Simulation summary

Bi2S2AtI in Pmm2 by HSE => calculated least direct gap 1.87 eV
technetium zinc gallium silicide Tc5ZnGa3Si6 in Cc by HSE => calculated least direct gap 1.44 eV
beta-osmium tetraphosphide by r²SCAN => calculated least direct gap 1.65 eV [expt.: band gap 0.6 eV (h, triclinic, powder, 450 to 500 K, thermal gap, twice the resistivity activation energy, resistivity vs temperature)]
antifluorite potassium hexachloroplatinate in Fm-3m by HSE => calculated least direct gap 3.06 eV
Si3P2 in C2/m by HSE => calculated least direct gap 1.71 eV
La3SbO6 in Cmc21 by HSE => calculated least direct gap 3.60 eV, calculated band gap with spin-orbit coupling 3.60 eV, density 6.09 g/cm³, energy above competing phases 80 meV/atom
LiSm3SiS7 in P63 by HSE (remark: 4f levels left out) => calculated least direct gap 2.93 eV
demicheleite-(Cl) (BiSCl) in Pnma by HSE06+D3 => calculated least direct gap 2.58 eV, density 6.26 g/cm³, energy above competing phases -27 meV/atom [expt.: band gap 1.89 eV (experimental value quoted from Springer Materials), density 6.04 g/cm³ (298 K, X-ray)]
AlGeS3 in R-3 by HSE => calculated least direct gap 3.12 eV
La2Bi3Te3I9 in Cm by HSE06+D3 => calculated least direct gap 2.12 eV, density 6.10 g/cm³, energy above competing phases 50 meV/atom
PrBr3 in P63/m by r²SCAN+rVV10 (remark: 4f levels left out) => calculated least direct gap 3.86 eV
Bi2TaO4(AsO4) in I-4 by HSE => calculated least direct gap 4.75 eV
Na2LiSbSe3 in P213 by HSE => calculated least direct gap 2.76 eV
Y2Po3O9 in C2 by HSE => calculated least direct gap 3.31 eV
cesium calcium iodide Cs2CaI4 in I4/mmm by HSE => calculated least direct gap 4.94 eV
Ca6HgSI6Br6 in R-3 by r²SCAN => calculated least direct gap 2.22 eV
Cs2SnSb2 in Ibam by HSE => calculated least direct gap 1.42 eV
chalcopyrite CuAlSe2 in I-42d by HSE => calculated least direct gap 2.28 eV [expt.: band gap 2.67 eV (direct)]
NaCaLuH6 in P-6 by r²SCAN => calculated least direct gap 4.10 eV
KH3F4 in R-3c by HSE => calculated least direct gap 9.99 eV
Li4Ba3Si2N6 in C2/m by r²SCAN => calculated least direct gap 2.07 eV
LiYbBi in Pnma by HSE => calculated least direct gap 0.40 eV
Ba3Nb6Si4O26 in P-62m by HSE => calculated least direct gap 3.87 eV
thallium strontium hafnium sulfide Tl2SrHfS4 in C2/c by HSE => calculated least direct gap 2.43 eV
BaCN2 in Pnnm by HSE => calculated least direct gap 5.24 eV
lutetium copper oxide LuCuO2 in R-3m by HSE => calculated least direct gap 4.07 eV
rock-salt CsF in Fm-3m by r²SCAN+rVV10 => calculated least direct gap 6.09 eV
Yb2ScTaO6 in P21/c by r²SCAN => calculated least direct gap 0.41 eV
potassium metatitanate (K2TiO3) in Cmcm by HSE => calculated least direct gap 5.28 eV, density 3.02 g/cm³, energy above competing phases -33 meV/atom [expt.: density 3.1 g/cm³ (orthorhombic, 298 K)]
α-sodium metavanadate by HSE => calculated least direct gap 4.90 eV [expt.: band gap 3.1 eV (powder, 295 K, diffuse reflectance)]
příbramite (CuSbSe2) in Pnma by HSE => calculated least direct gap 1.30 eV
LaSbF6 in Amm2 by HSE => calculated least direct gap 6.13 eV